rhombohedral GeSe (germanium monoselenide) [R-3m] by r2SCAN+D4 -> formation energy -0.2 eV atom⁻¹; vs experiment: GeSe (Pnma): formation enthalpy -0.26066 eV/atom (298.15 K)
cubic AsIrLiSc [F-43m] by r2SCAN -> volume per atom 15 Å^3/atom
chalcopyrite silver gallium ditelluride by DD-r2SCANH with spin-orbit coupling -> computed E_g 1.1 eV; vs experiment: band gap 1.31 eV (chalcopyrite, 300 K, direct)
monoclinic Cl2NiPtS2 [P2/m] by r2SCAN+rVV10 -> volume per atom 20 Å^3/atom
cubic YPtSb (yttrium platinum antimonide) [F-43m], (210) facet by r2SCAN -> γ_surf 1.3 J/m2
Cd2SnGe2Te3Se2 [P3m1] by r2SCAN -> volume per atom 30 Å^3/atom
orthorhombic CuHMgO5V [P2_12_12_1], temperature: 300 by Boltzmann equation in r2SCAN -> mean phonon Γ/ω (r2SCAN, 300 K) 5.9 %, proportion of κ_L due to wave-like phonon tunnelling at room temperature (Boltzmann equation, r2SCAN) 39.43 %
pyrite-type SnO2 [Pa-3] by r2SCAN+rVV10 -> formation energy -1.9 eV atom⁻¹; vs experiment: SnO2 (rutile, P42/mnm): formation enthalpy -138.8 kcal/mol
trigonal In3Li2Sn3 [P-3m1], (01-12) facet by r2SCAN -> E_vac − E_F 3.8 eV
AlGeO3 [P-3] by G0W0 from r2SCAN, with spin-orbit coupling where it matters, averaged at 300 K, over all directions -> average hole effective mass (G0W0) 1.32 mₑ
dibasic lead sulfate (Pb3O2(SO4)) [P2_1/m], (10-1) facet by r2SCAN -> γ_surf 0.3 J/m2
InGaAl2Sb4 [I-4], temperature: 300 by r2SCAN+rVV10 -> highest principal lattice thermal conductivity (LTC) at room temperature from an r2SCAN phonon BTE calculation 19.64 W/(m·K), average lattice thermal conductivity κ_L at room temperature without isotope scattering (Boltzmann transport equation, r2SCAN) 19.00 W/(m·K), 4-phonon to total scattering rate ratio for heat-carrying modes (phonon BTE, r2SCAN, 300 K) 14.2 %, phonon mean free path at 50% cumulative lattice thermal conductivity at room temperature (BTE, r2SCAN) 599.6 nm, lattice thermal conductivity along the a axis at room temperature from the Boltzmann transport equation with r2SCAN 19.64 W/(m·K), b-axis lattice thermal conductivity at room temperature from the Boltzmann transport equation with r2SCAN 19.64 W/(m·K)
orthorhombic Cd12InNa [Ima2] by r2SCAN -> total magnetic moment per atom 0.0 μB/atom
triclinic As6BeZn8 [P-1] by r2SCAN -> density ρ 5.54 g/cc, energy relative to competing phases 27 meV/atom, E_coh 2.38 eV atom⁻¹
hexagonal N4NbTa3 [P-6m2] by HSE06 -> computed E_g 0.0 eV
SrCaCo2N2 [P4/mmm] by r2SCAN -> density ρ 4.65 g/cc, energy relative to competing phases 34 meV/atom, E_coh 4.44 eV atom⁻¹
tetragonal AlNOZn [I4_1md], (100) facet by r2SCAN -> ionization potential (IP) 4.5 eV
cubic Mg3NiO4 [Pm-3m] by r2SCAN+U+rVV10 -> strongest IR peak position 421 cm^-1, band strength A of the most intense infrared absorption 2996 km/mol per formula unit, total integrated infrared absorption intensity per unit volume 62.92 km/mol per Å³, strongest IR peak intensity normalized to the sum of all IR intensities 65 %, highest Γ-point phonon frequency without LO–TO splitting 541 cm^-1
LiSm2IrO6 [P21/c] by Boltzmann equation in r2SCAN (remark: without scattering by spins) -> anisotropy factor κ_lat(max)/κ_lat(min) at room temperature from the BTE with the r2SCAN meta-GGA 1.31, 300 K lattice thermal conductivity (LTC) in the lowest-κ direction from r2SCAN Boltzmann transport calculations 3.36 W/(m·K), average lattice thermal conductivity at room temperature (r2SCAN) 3.86 W/(m·K)
tetragonal C4OScTi4 [I4/m], (130) facet by r2SCAN -> E_vac − E_F 3.6 eV
Os2TiAl [P4/mmm], (210) surface by r2SCAN -> E_vac − E_F 4.4 eV
rhombohedral Be7N6Si [R-3m], temperature: 300 by Boltzmann equation in PET-MAD, on a structure that the potential relaxed and DFT didn't -> mean frequency-normalised phonon linewidth at room temperature from MLIP-based Boltzmann transport 10.72 %
hexagonal GeTe (germanium monotelluride) [P6_3mc] by r2SCAN+rVV10 -> volume per atom 34 Å^3/atom; vs experiment: GeTe (Fm-3m): volume 26.81 Å³/atom (diffraction)
Cu7Ni4Ti2VO14 [C2/m] by r2SCAN -> bulk modulus 157 GPa